Simulation summary

Compound, Symmetry, System, Functional, Remark, Result, expt.
Nb5CoRu5Pt, No. 44, -, SevenNet-0 (machine-learned potential), doubtful: it relaxed to a cell whose proportions differ from the given one's by over 8%, atomic volume 15.6 Å^3/atom, -
Sn3SiGe4, Amm2, "neutral Ge-on-Sn antisite (next to 2 Ge and 2 Sn), 32-atom cell, from the pure elements", DFT-HSE06, doubtful: it includes the strain energy of another functional's geometry, ΔEf -0.23 eV, -
MoReS3Te, No. 6, "P atom occupying a S lattice site (site 1 of 3), 16.7% P doping", r2SCAN+D3(BJ), -, average DOS within approximately ±0.4 eV of the Fermi level 0.423 states/eV per atom, -
ordered La4Si0.5Ge2.5, No. 82, "neutral H interstitial, 28 atoms/cell", DFT-r2SCAN, "doubtful: the average over energy may be far from the value at the Fermi level itself, and can even change the other way", average DOS within approximately ±0.4 eV of the Fermi level 0.522 states/eV per atom, -
Y3PtZn2, No. 164, "(10-10)-oriented surface, 8.5 Å thick layer", DFT-r2SCAN, -, E_vac − EF 3.48 eV, -
Ta2WMoSe8, No. 1, "Sb atom occupying a Se lattice site (site 7 of 8), sublattice concentration 1/16", rVV10, -, average DOS within approximately ±0.4 eV of the Fermi level 0.551 states/eV per atom, -
Ti2VSn, No. 123, "(110)-oriented surface, 11.7 Å thick layer", mBEEF, -, average DOS within approximately ±0.2 eV of the Fermi level 1.064 states/eV per atom, -
ZrCuSiP, No. 129, "neutral Si vacancy, 32 atoms/cell", DFT (LDA), doubtful, average DOS within approximately ±0.4 eV of the Fermi level 0.226 states/eV per atom, -
LiZrRhPb, F-43m, "neutral Pb vacancy, 32-atom cell, from the pure elements", MACE-MPA-0 (machine-learned potential), -, ΔEf 2.93 eV, -
Ti2Sn, No. 194, "Zr atom occupying a Ti lattice site (14-fold site), sublattice concentration 1/24", DFT-PBEsol, -, average DOS within approximately ±0.4 eV of the Fermi level 0.895 states/eV per atom, -
Ti8ZnSb2, No. 12, "(110)-oriented surface, 7.8 Å thick layer", DFT (LDA), -, calculated electronic band gap 0.00 eV, -
polar orthorhombic HfO2, No. 29, -, DD-PBE0, -, calculated largest spacing between adjacent energy levels near the Fermi level 6.410 eV; calculated HOMO-LUMO gap 6.410 eV, HfO2 (P21/c): band gap 5.9 eV